{"compound": "HfW2S3Se3", "system": "2D sheet, strained +1.5% along both in-plane axes", "method": "GGA-PBE", "theoretical lowest direct bandgap [eV]": 0.513}
{"compound": "Tl4Ga4SSe7", "space_group": "Pm", "system": "+2% biaxial strain parallel to (001)", "method": "r2SCAN+rVV10", "remark": "doubtful: the gap is so narrow that the bands may be crossed or inverted", "theoretical lowest direct bandgap [eV]": 0.049}
{"compound": "rutile TiO2", "system": "-2.4% biaxial strain parallel to (100)", "method": "r2SCAN0", "theoretical lowest direct bandgap [eV]": 4.586, "experiment": "unstrained TiO2 (rutile, P42/mnm): smallest direct gap 3.2 eV"}
{"compound": "MgZn2S2Se", "space_group": "Imm2", "method": "GLLB-SC", "theoretical lowest direct bandgap [eV]": 3.767}
{"compound": "Mg2ZnO3", "space_group": "P-3m1", "system": "uniaxial strain ε = +2% along [0001]", "method": "GW (G0W0@PBE)", "theoretical lowest direct bandgap [eV]": 4.757}
{"compound": "ordered GaSe0.625S0.375", "space_group": "Pm", "method": "PBE+D3(BJ)", "theoretical lowest direct bandgap [eV]": 1.104}
{"compound": "LaGaO3", "space_group": "Imma", "system": "+1.5% uniaxial strain along [001]", "method": "LDA (VWN)", "theoretical lowest direct bandgap [eV]": 3.084, "experiment": "unstrained LaGaO3 (Pnma): band gap 4.4 eV"}
{"compound": "ordered Bi2Se0.5Te2.5", "system": "2D sheet", "method": "PBE+D3(BJ)", "theoretical lowest direct bandgap [eV]": 1.258}
{"compound": "NaAgO", "space_group": "I4/mmm", "system": "+2% uniaxial strain along [001], other dimensions held", "method": "HSE06@PBE", "theoretical lowest direct bandgap [eV]": 2.492}
{"compound": "spinel Sn3N4", "space_group": "Fd-3m", "system": "at 12 GPa", "method": "DFT-LDA", "theoretical lowest direct bandgap [eV]": 1.589, "experiment": "Sn3N4 (γ, spinel, Fd-3m) at ambient pressure: band gap 1.55 eV"}
{"compound": "W4S4Se3Te", "space_group": "Pm", "method": "r²SCAN", "theoretical lowest direct bandgap [eV]": 1.381}
{"compound": "In5GaN6", "space_group": "P3m1", "method": "HSE", "theoretical lowest direct bandgap [eV]": 0.874}